TiSeS (space group No. 74), 1/1 superlattice by PBEsol → volume 20 A^3/atom
Nb2ScHf (space group No. 35) by vdW-DF2 → volume 21 A^3/atom
inverse Heusler CoMn2Ge by MACE-MPA-0 (machine-learned potential) → volume 12 A^3/atom
PtAuAg2 (space group R-3m), 4 + 4 superlattice by EAM (force field) → volume 16 A^3/atom
SnS2 (space group No. 122) by PET-OMat-S (machine-learned potential) → volume 31 A^3/atom
BaGaSnH (space group P3m1) by r²SCAN → volume 24 A^3/atom
ordered CuCNSe0.5S0.5 (space group No. 156), 1/1 superlattice by HSE06 → volume 19 A^3/atom
PdTe2 (space group No. 164) by r2SCAN+D3(BJ)+SOC → volume 24 A^3/atom [experiment: volume = 23.90 Å³/atom (113 K, diffraction)]
MgSiAsP (space group No. 81), 2/2 superlattice by r2SCAN+D4 → volume 22 A^3/atom
Pt3Al3Nb2 (space group No. 59), 2/2 superlattice by PET-MAD-S 1.6 (machine-learned potential) → volume 16 A^3/atom
Hf2CdC (space group Cmcm) by r²SCAN → volume 17 A^3/atom
TiCdO3 (space group No. 161) by r²SCAN → volume 11 A^3/atom [experiment: TiCdO3 (Pna21): volume = 11.03 Å³/atom (diffraction)]
Si2Ge2N4SO (space group No. 8), 2/2 superlattice by HSE06 → volume 13 A^3/atom
ordered HfSnSSe2.5Te0.5 (space group No. 156), 2/2 superlattice by r2SCAN+D3(BJ) → volume 26 A^3/atom
BiGa2Sb (space group No. 115), 3/3 superlattice by PET-OMAD-S (machine-learned potential) → volume 30 A^3/atom
CoMoTi2 (space group No. 123) by MACE-MPA-0 (machine-learned potential) → volume 14 A^3/atom
ordered Ba0.5Ca0.5Se0.25S0.25Te0.5 (space group No. 2), 2/2 superlattice by PBEsol → volume 32 A^3/atom
Cr2C (space group No. 140) by SevenNet-0 (machine-learned potential) → volume 9 A^3/atom
Ag2BaGe2 (space group No. 139) by PET-MAD-S 1.6 (machine-learned potential) → volume 23 A^3/atom [experiment: volume = 22.42 Å³/atom (diffraction)]
ordered YSn0.5Ge0.5 (space group No. 12), 2/2 superlattice by MACE-MPA-0 (machine-learned potential) → volume 25 A^3/atom
LaYMnRh2 (space group Pmmn), 2 + 2 superlattice by PBEsol → volume 20 A^3/atom
ordered MgSi0.5Ge0.5O3 (space group No. 12), 1/1 superlattice by rigid-ion Morse (force field) → volume 9 A^3/atom
NbSe (space group No. 187) by PBEsol → volume 17 A^3/atom
ordered Zn0.5Cd0.5Se (space group No. 156), 3/3 superlattice by Stillinger-Weber (force field) → volume 25 A^3/atom
ZnSnSSe (space group No. 156) by rev-vdW-DF2 → volume 26 A^3/atom
Ni3Ir3ZrHf (space group No. 47), 2/2 superlattice by MACE-MPA-0 (machine-learned potential) → volume 15 A^3/atom
AlGa3Ba (space group No. 107) by MACE-MPA-0 (machine-learned potential) → volume 23 A^3/atom
sphalerite (ZnS) by AFQMC → volume 20 A^3/atom [experiment: volume = 19.09 Å³/atom (diffraction)]
PdTeS (space group No. 19) by SevenNet-l3i5 (machine-learned potential) (remark: doubtful: it relaxed to a cell whose proportions differ from the given one's by over 8%) → volume 25 A^3/atom
YAl2 (space group Fd-3m) by PBEsol → volume 20 A^3/atom
WC-type TaN by PBEsol → volume 11 A^3/atom [experiment: volume = 10.78 Å³/atom (diffraction)]
VMn2Si (space group No. 216) by LDA → volume 11 A^3/atom